Calculated properties

Within PBE+U, Ag2MnGe2O6 (space group Fdd2, orthorhombic) is found to have a unit-cell parameter a of 8.184 Å, a cell length b of 22.25 Å and a unit-cell parameter c of 7.659 Å.
BaCdF2Cl2 (space group R-3m) was studied in DFT-PBEsol, where its formation enthalpy equals -2.11 eV atom⁻¹.
CoNiCu (space group Imm2, orthorhombic) was studied in PET-OMat-S (machine-learned potential), where its G_VRH equals 75.12 GPa, its aggregate Young's modulus Y (VRH) equals 197.8 GPa, its isotropic Poisson ratio (VRH) equals 0.316, its v_L (polycrystal) equals 5.571 km/s, its transverse wave speed c_T in a polycrystalline solid equals 2.887 km/s and its θ_D from elastic constants equals 431.0 K.
Mn3Co3Pt2 (space group P4mm, tetragonal) (biaxially strained by +2% in the (001) plane) was studied in DFT-PBE (remark: not the ground state), where its mean atomic volume equals 13.5 Å³/atom.
Within DFT-PBEsol, Al3N2P (space group P3m1, trigonal) is found to have a mean atomic volume of 13.2 Å³/atom.
Within DFT (LDA), β-tin nitride is found to have a CBM effective mass of 0.14 mₑ.
Within DFT (LDA), rutile GeO2 (space group P42/mnm) is found to have a calculated band gap of 1.50 eV. When it is measured, the optical gap is 5.35 eV (rutile, direct-allowed transition).
Sr6CGeO2 (space group Imm2) was studied in MACE-MPA-0 (machine-learned potential), where its lowest optical phonon frequency at Γ (imaginary shown as negative) equals -35.07 1/cm.
In3AsSb2 (space group I-4m2, tetragonal) was studied in PBE+D3 (remark: doubtful), where its elastic stiffness c44 equals 26.80 GPa, its isotropic Poisson ratio (VRH) equals 0.299, its theoretical Vickers hardness (H_v, empirical model) equals 3.082 GPa, its v_L (polycrystal) equals 3.612 km/s, its transverse wave speed c_T in a polycrystalline solid equals 1.933 km/s and its θ_D from elastic constants equals 199.2 K.
Within DFT-PBE, ErCo4As12 (space group Im-3, cubic) is found to have a unit-cell parameter a of 8.369 Å.
A sheet of Ti2Si2S4TeSe3 was studied in rSCAN (remark: doubtful), where its work function Φ equals 5.49 eV.
Within DFT-PBE, Co4Hf4Si7 (space group I4/mmm, tetragonal) (biaxially strained by +1% in the (001) plane) is found to have a unit-cell parameter a of 12.98 Å, a unit-cell parameter c of 5.020 Å, a theoretical density of 8.997 g/cm^3, an average nearest-neighbor distance of 2.487 Å, a shortest Si–neighbor distance in the first coordination shell of 2.373 Å and a largest Si–ligand distance in the first coordination shell of 2.843 Å. As measured, unstrained Co4Hf4Si7 (Co4Zr4Ge7 type, I4/mmm) has a = 12.73, c = 5.02 Å.
BaGe4 (space group I4/mmm, tetragonal) was studied in DFT-PBE, where its DOS within ~0.2 eV of E_F equals 0.420 states/eV per atom.
AuBiS2 (space group P3m1) was studied in DFT-PBE, where its lowest optical phonon frequency at Γ (imaginary shown as negative) equals -32.47 1/cm.
Within SCAN, Zr3TiO6Se2 (space group Pm, monoclinic) (P = 12 GPa) (remark: doubtful) is found to have a CBM effective mass of 2.33 mₑ.
AlB2N3 (space group Amm2, orthorhombic) (P = 3 GPa) was studied in HSE06@PBE, where its calculated lowest direct bandgap equals 4.747 eV.
Fe3NiO4 (space group Pmmm) was studied in PET-OMat-S (machine-learned potential), where its bulk elastic modulus equals 144 GPa.
Within DFT-PBEsol, MgZn4Se3Te2 (space group R3m) is found to have a formation enthalpy of -0.59 eV atom⁻¹.
Within DFT-PBE, Hf2Zr3MoN6 (space group Cm) is found to have a shortest Hf–neighbor distance in the first coordination shell of 2.240 Å and a largest Hf–ligand distance in the first coordination shell of 2.299 Å.
α-germanium telluride (space group R3m, rhombohedral) was studied in DFT-HSE06, where its calculated band gap equals 0.80 eV. Experiment gives it a band gap of 0.6 eV (distorted rock salt).
Within HSE06@PBE, InSbSe2Te (space group R3m, rhombohedral) (ε_biax = +2% in the (0001) plane, all other strains zero) (remark: doubtful: the step to a band edge, which was taken from another method's bands, may not hold here) is found to have a calculated lowest direct bandgap of 0.618 eV.
TlF (thallium fluoride) (space group Fm-3m, cubic) was studied in DFT-HSE06, where its calculated band gap equals 2.88 eV.
Al5PAs2Sb2 (space group Cm, monoclinic) (+1.2% uniaxial deformation along [001]) was studied in PBE+D3(BJ), where its calculated band gap equals 0.97 eV.
Within PBE0, YScO3 (yttrium scandate) (space group R-3c, rhombohedral) is found to have a calculated lowest direct bandgap of 6.154 eV.